Computed values

| compound | space group | system | method | remark | magnetic moment [μB/atom] | measured |
|---|---|---|---|---|---|---|
| orthorhombic Ba2AsVO6 | Amm2 | - | r2SCAN meta-GGA | doubtful: the k-mesh, or the interpolation on it, may be too coarse | 0.07 | - |
| NiFe | P4mm | -1.5% biaxial strain in the (001) plane | DFT (PBEsol) | - | 1.59 | unstrained Fe0.5Ni0.5 (alloy, Fm-3m): saturation moment per atom 1.56 μB (single crystal, 300 K, disordered, volume magnetization) |
| monoclinic Co4B3 | C2/c | at 10 GPa | rev-vdW-DF2 | - | 0.03 | - |
| GeCrTe3 | - | sheet, +1.6% biaxial strain in its plane | rSCAN | - | 0.60 | - |
| orthorhombic NiCoFe | Pmm2 | - | r2SCAN meta-GGA | - | 1.75 | Fe0.333Co0.333Ni0.333 (alloy, Fm-3m): saturation moment per atom 1.702 μB (5 K, SQUID magnetometry) |
| rhombohedral PbCo4Fe2Si | R-3m | - | PW91 | - | 1.18 | - |
| Ni3Fe | C2/m | - | WC | - | 1.11 | Ni3Fe (Cu3Au type, Pm-3m): saturation moment per atom 1.2 μB (0 K, ordered state) |
| cubic Fe5Ti3 | Im-3m | - | DFT-LDA | - | 0.52 | - |